Measurements on unstrained AlAs (F-43m) find an electronic permittivity of 8.16. Calculations on wurtzite AlAs (+3.6% (10-10) biaxial strain) with DFT-PBEsol (remark: doubtful) yield a mean high-frequency relative permittivity of 10.04.
With PET-OMAD-S (machine-learned potential), we obtain for InGa3Al2N6 in P3m1 (remark: without LO-TO splitting) a highest phonon wavenumber at q = 0 (without LO–TO splitting) of 769 1/cm.
Calculations on an ultrathin sheet of ScCl3 with DFT (LDA) yield an ionization potential of 8.14 eV.
Measurements on ReNaBa2O6 (Fm-3m) find a volume of 14.18 Å³/atom (diffraction). With DFT-PBEsol, we obtain for double perovskite ReNaBa2O6 a volume of 14.0 Å^3/atom.